DFT results

## SnAuNi₂ (space group P4/mmm, No. 123)
r2SCAN results
density of states within about 0.4 eV of the Fermi level: 0.562 states/eV per atom

## Ta5VN6 (space group P-6), -0.5% uniaxial strain along [1-100]
PBEsol results
density of states within about 0.4 eV of the Fermi level: 0.184 states/eV per atom
energy relative to the unstrained cell: 0.402 meV/atom
uniaxial stress, positive in tension: -2.185 GPa

## MoRu₂HfO₈ (space group P2/m, No. 10)
LDA results
density of states within about 0.4 eV of the Fermi level: 0.709 states/eV per atom

## Mo₅B₂Si (T2), (001) plane strained biaxially by -2.4%
r2SCAN results
density of states within about 0.4 eV of the Fermi level: 0.565 states/eV per atom
energy relative to the unstrained cell: 22.90 meV/atom
mean in-plane stress, positive in tension: -12.51 GPa

## FeO (space group I-4m2), at 3 GPa
revPBE results
density of states within about 0.4 eV of the Fermi level: 1.104 states/eV per atom
largest spin moment on one atom: 2.817 μB
measured: FeO (Fm-3m): ordered moment 4.03 μB (for Fe, for the composition Fe₀.₉₉O, at 8 K, by neutron diffraction, on a powder)

## Fe₆Ta₇ (space group R3̄m, No. 166), ferromagnetic
PBEsol results
density of states within about 0.4 eV of the Fermi level: 1.053 states/eV per atom
spin polarisation near the Fermi level: -9.93 %
largest spin moment on one atom: 1.339 μB

## WHfN₂ (space group P6̄, No. 174)
PBE results
density of states within about 0.4 eV of the Fermi level: 0.160 states/eV per atom

## Rh₆B₂Sn₅ (space group P6̄2m, No. 189), [112̄0] axis strained uniaxially by -0.8%
PBE results
density of states within about 0.4 eV of the Fermi level: 0.308 states/eV per atom

## Co₂Ge (space group Pnma, No. 62)
vdW-DF-cx results
density of states within about 0.4 eV of the Fermi level: 1.061 states/eV per atom
spin polarisation near the Fermi level: -14.18 %
largest spin moment on one atom: 0.475 μB

## Nb₅TaAsP₅ (space group Cm, No. 8)
PBEsol results
density of states within about 0.4 eV of the Fermi level: 0.256 states/eV per atom

## Nb₂TaN₃ (space group P2₁/m, No. 11), [001] axis strained uniaxially by +2%
WC results
density of states within about 0.4 eV of the Fermi level: 0.420 states/eV per atom

## Ni₂FeMn (space group Pmmm, No. 47), under biaxial strain of +2% in the (001) plane, other dimensions fixed
AM05 results
density of states within about 0.4 eV of the Fermi level: 0.967 states/eV per atom
largest spin moment on one atom: 2.973 μB

## NbHfPb₂O₆ (space group Fm3̄m, No. 225)
AM05 results
density of states within about 0.4 eV of the Fermi level: 0.386 states/eV per atom

## Rh₃La (space group R3̄m, No. 166), [112̄0] axis strained uniaxially by +1%
PBEsol results
density of states within about 0.4 eV of the Fermi level: 0.944 states/eV per atom
energy relative to the unstrained cell: 0.035 meV/atom
uniaxial stress, positive in tension: 0.956 GPa

## WMo2ReS8 (space group P-6m2), +3% uniaxial strain along [11-20]
PW91 results
density of states within about 0.4 eV of the Fermi level: 0.262 states/eV per atom

## W2Mo5CrN8 (space group Pm), -3% uniaxial strain along [010]
MS2 results
density of states within about 0.4 eV of the Fermi level: 0.382 states/eV per atom